Simulation summary

Bi4Ge3O12 (space group I-43d)
functional: an optimally tuned hybrid (PBE-based, with a spin-orbit correction)
calculated excess of the least direct gap over the band gap, by the optimally tuned hybrid: 0.05 eV

triclinic Cd3GaSb3 (space group P-1, No. 2)
functional: r²SCAN+rVV10
density: 6.13 g/cm³
energy above competing phases: 83 meV/atom
cohesive energy: 2.22 eV/atom
states at Fermi level: 0.08 per eV per atom

tetragonal MnFe4SiB2 (space group I4/mcm, No. 140)
functional: r²SCAN
largest atomic moment: 2.59 μB
magnetisation: 1.63 T
size of the spin polarisation at Fermi level: 18 %
lead of parallel spins over the best other order: 53 meV per magnetic atom
measured: MnFe4SiB2 (alloy, tetragonal Cr5B3 type, I4/mcm): saturation moment per atom 1.065 μB (5 K, SQUID magnetometry)

NaNiFeO4 (space group Pm)
functional: r²SCAN
remark: the magnetic order is undecided
net magnetic moment: 0.43 μB/atom

Cd2B2O5 (space group P-1)
functional: HSE
calculated least direct gap: 4.35 eV
density: 5.10 g/cm³
energy above competing phases: -6 meV/atom

orthorhombic BaPdSb (space group Pnma, No. 62), spin polarization neglected
functional: r²SCAN
formation energy: -0.93 eV/atom

full-Heusler Fe2VGa
functional: r²SCAN
largest atomic moment: 2.19 μB
magnetisation: 0.00 T
size of the spin polarisation at Fermi level: 0.0 %
lead of parallel spins over the best other order: -70 meV per magnetic atom

tetragonal potassium trichloride (space group P4/nmm, No. 129)
functional: r²SCAN
formation energy: -1.16 eV/atom